r2SCAN predicts that zinc-blende CdS has a computed band-gap energy of 1.49 eV. As measured, it has a band gap of 2.5 eV (cubic, direct).
r²SCAN+rVV10 gives Sn3TiSe8 (#10) a computed band-gap energy of 0.00 eV.
optB88-vdW predicts that a nanosheet of Sn2SeSO8 has a computed band-gap energy of 3.73 eV.
revPBE+D3(BJ) gives the (0001) surface of hexagonal diamond Sn (P63/mmc) (7.6 Å film, hydrogen-capped) a computed band-gap energy of 0.31 eV. In the lab, bulk Sn (α, Fd-3m) shows a band gap of 0.0 eV (0 K).
r²SCAN+rVV10 predicts that ilmenite TiNiO3 (#148) (remark: not the ground state) has a computed band-gap energy of 2.16 eV.
r2SCAN predicts that a thin film exposing the (001) face of ordered W0.5Mo0.5 (about 13 Å thick ({110} on the underlying cubic axes)) has a computed band-gap energy of 0.00 eV.
HSE06 gives the (010) surface of AlIn4As2Sb3 (#8) (8.9 Å film) a computed band-gap energy of 1.55 eV.
vdW-DF2 gives the (100) surface of cuprostibite (Cu2Sb) (9.9 Å film) a computed band-gap energy of 0.00 eV. As measured, bulk Cu2Sb (P4/nmm) has a band gap of 0 eV (a metal, no gap).
HSE06@PBE gives GaAlO3 (R-3) a computed band-gap energy of 5.48 eV. Experimentally, GaAlO3 (alloy, R-3c) has a band gap of 6.45 eV (film, XPS energy-loss onset).
PBE+D3(BJ) predicts that a nanosheet of TiZr2S3Se3 (#146) (2 layers) has a computed band-gap energy of 0.16 eV.
LDA gives the (010) surface of ordered Mg0.8Zn0.2O (#71) (6.3 Å film) a computed band-gap energy of 2.61 eV.
PBE+D3(BJ) predicts that a nanosheet of WS2 (#194) (1 layer) has a computed band-gap energy of 1.92 eV. Experimentally, WS2 (bilayer, P63/mmc) has an optical gap of 1.73 eV (few layers, 2 layers, 300 K, photoluminescence).
HSE06@PBE predicts that TaYO4 (#4) has a computed band-gap energy of 5.02 eV. When TaYO4 (phase not stated) is measured, the optical gap is 5.0 eV (luminescence excitation spectrum).
vdW-DF2 predicts that LaY (P3m1) has a computed band-gap energy of 0.00 eV. Experimentally, LaY (phase not stated) has a band gap of 0 eV (a metal, no gap).
GW (G0W0@PBE) gives ordered Si0.375Ge0.625 (#215) a computed band-gap energy of 0.94 eV.
HSE06+D3(BJ) gives In4Te2SeS (Pm) a computed band-gap energy of 0.96 eV.
optB88-vdW gives the (010) surface of Nb2Mo3 (C2/m) (13.5 Å film) a computed band-gap energy of 0.00 eV.
r2SCAN predicts that the (100) surface of BiSn (#119) (9.3 Å film) has a computed band-gap energy of 0.00 eV.
HSE06@PBE gives a nanosheet of GeS2 (#137) (2 layers) a computed band-gap energy of 2.35 eV. When bulk GeS2 (amorphous) is measured, the optical gap is 3.07 eV.
r2SCAN gives the (010) surface of TiWGa6 (C2/m) (7.6 Å film) a computed band-gap energy of 0.00 eV.
HSE06 predicts that a nanosheet of SnSSe (#8) (1 layer) has a computed band-gap energy of 1.65 eV. In experiments on SnSSe (alloy, P-3m1), the band gap is 1.59 eV (nanostructure, diffuse reflectance).
HSEsol gives BiSbSeTe2 (#160) a computed band-gap energy of 0.43 eV.
LDA gives SiSSe (#156) a computed band-gap energy of 0.49 eV.
LDA gives the (10-10) surface of PtTe2 (#164) (14.0 Å film) a computed band-gap energy of 0.00 eV. Experiment gives PtTe2 (1T monolayer, P-3m1) a band gap of 0.51 eV (monolayer, film, scanning tunneling spectroscopy).
RPBE gives the (001) surface of pyrite-type Bi2Pt (#205) (6.7 Å film) a computed band-gap energy of 0.00 eV. Measurements on bulk Bi2Pt (β, Pa-3) find a band gap of 0 eV (a metal, no gap).
HSE06@PBE predicts that a thin film exposing the (11-20) face of ordered In0.5Ga0.5N (about 8 Å thick (on the ordered crystal's own axes)) has a computed band-gap energy of 1.68 eV.
rev-vdW-DF2 gives a nanosheet of Hf3SSe5 (#8) (1 layer) a computed band-gap energy of 0.69 eV.
HSE06@PBE predicts that PbO (#129) has a computed band-gap energy of 2.04 eV. In the lab, it shows a band gap of 1.9 eV (litharge (α, tetragonal)).
HSE06@PBE predicts that Re3Se4Cl (P-1) has a computed band-gap energy of 1.62 eV. Experimentally, it has an optical gap of 1.48 eV (indirect, exfoliated multilayer flakes).
HSE06@PBE gives the (111) surface of K2S (#225) (17.0 Å film) a computed band-gap energy of 2.97 eV.
PBE0 predicts that GaAl5N6 (#12) has a computed band-gap energy of 5.83 eV.
PBE predicts that the (100) surface of SnSi2C3 (#44) (8.1 Å film) (remark: doubtful: the gap is so narrow that the bands may be crossed or inverted) has a computed band-gap energy of 0.12 eV.